Simulation summary

In experiments on InSb (F-43m), the zone-centre TO phonon is 179.9 cm⁻¹ (300 K, far-infrared reflectivity fit). DFT (LDA) predicts that zinc-blende InSb (F-43m) has a TO phonon frequency at Γ of 178 cm^-1.
Experimentally, Al4CaO7 (C2/c) has a = 12.894, b = 8.89, c = 5.449 Å (powder, X-ray diffraction, on the paper's own axes). DFT-r2SCAN predicts that Al₄CaO₇ (C2/c, No. 15) has an a of 12.842 Å, a length of lattice vector b of 8.872 Å, a unit-cell parameter c of 5.448 Å and an angle between the a and c axes of 106.42 degrees.
Experiment gives Ba4Ge3S9Cl2 (P63) a band gap of 2.91 eV (hexagonal). HSEsol predicts that Ba4Ge3S9Cl2 (P63) has a computed lowest direct bandgap of 3.84 eV.
As measured, K2SO4 (Pnma) has a formation enthalpy of -1437.8 kJ/mol (arcanite, 298 K). LAK predicts that arcanite (K₂SO₄) has a formation energy of -2.08 eV atom⁻¹.